Calculated properties

Compound  Symmetry  System  expt.  Functional  Remark  Result
Nb3Mo3PbGe  R3  +1% uniaxial strain along [0001]  -  HSE06  -  mean density of states in a window of roughly ±0.2 eV centred on EF 0.327 states/eV per atom; energy difference ΔE with respect to the unstrained lattice 1.192 meV atom⁻¹; uniaxial stress (+ tensile, − compressive) 2.289 GPa
ordered W0.6Mo0.4N  Cm  +0.5% (001) biaxial strain  -  LDA  -  mean density of states in a window of roughly ±0.2 eV centred on EF 0.525 states/eV per atom
Ga4As3N  Pm-3m  -  -  LAK  doubtful  mean density of states in a window of roughly ±0.2 eV centred on EF 0.468 states/eV per atom
2H-niobium disulfide  P6_3/mmc  starting from the 2H polytype with trigonal prismatic coordination  -  GFN1-xTB (tight binding)  doubtful: it relaxed to a cell whose proportions differ from the given one's by over 8%  mean density of states in a window of roughly ±0.2 eV centred on EF 1.456 states/eV per atom; total energy with respect to the P63/mmc structure 14.85 meV atom⁻¹
Ta4SnC2As  P-6m2  -  -  PBEsol  -  mean density of states in a window of roughly ±0.2 eV centred on EF 0.403 states/eV per atom; G_VRH 97.88 GPa; Hill-averaged Young's modulus 253.3 GPa; C11 307.6 GPa; C12 109.4 GPa; C13 179.0 GPa
Ti2BN  Cmcm  +3% uniaxial strain along [010], other dimensions held  -  r²SCAN-L  -  mean density of states in a window of roughly ±0.2 eV centred on EF 0.392 states/eV per atom
MnAg2 intermetallic  C2/m  -  -  mBEEF  -  mean density of states in a window of roughly ±0.2 eV centred on EF 0.404 states/eV per atom; maximum local spin moment 4.205 Bohr magnetons
TaPt2Se3Te3  Cm  -  -  r²SCAN+D3(BJ)  -  mean density of states in a window of roughly ±0.2 eV centred on EF 0.457 states/eV per atom
KHfS2  R-3m  -  -  PBEsol+SOC  -  mean density of states in a window of roughly ±0.2 eV centred on EF 0.390 states/eV per atom; mean magnitude of the group velocity on the Fermi surface 5.385 10⁵ m/s
MnAu2Sn  Fm-3m  +1.5% uniaxial strain along [111]  -  MS2  -  mean density of states in a window of roughly ±0.2 eV centred on EF 0.264 states/eV per atom; mean magnitude of the group velocity on the Fermi surface 9.063 10⁵ m/s; degree of spin polarisation around EF -31.20 %; maximum local spin moment 3.989 Bohr magnetons; energy difference ΔE with respect to the unstrained lattice 0.968 meV atom⁻¹; uniaxial stress (+ tensile, − compressive) 1.180 GPa
UAu2Si2  P4/nmm  -  UAu2Si2 (tetragonal ThCr2Si2 type, I4/mmm): ordered moment 0.9 μB (single crystal, for U, 2 K, single-crystal neutron diffraction with bulk magnetization)  r²SCAN  not the ground state  mean density of states in a window of roughly ±0.2 eV centred on EF 0.771 states/eV per atom; degree of spin polarisation around EF 64.84 %; maximum local spin moment 2.507 Bohr magnetons
Zr3TiO  Pm-3m  -  -  HSE06  -  mean density of states in a window of roughly ±0.2 eV centred on EF 0.530 states/eV per atom
BaMgIn3 intermetallic  I-4m2  under 1 GPa  -  r²SCAN  -  mean density of states in a window of roughly ±0.2 eV centred on EF 0.303 states/eV per atom
tantalum carbide  P-62m  -2% (10-10) biaxial strain  -  LAK  -  mean density of states in a window of roughly ±0.2 eV centred on EF 0.510 states/eV per atom
In3Al2N4As  Imm2  -  -  WC  -  mean density of states in a window of roughly ±0.2 eV centred on EF 0.084 states/eV per atom
Zr4ZnC2Bi  P-6m2  -  -  r²SCAN  -  mean density of states in a window of roughly ±0.2 eV centred on EF 0.528 states/eV per atom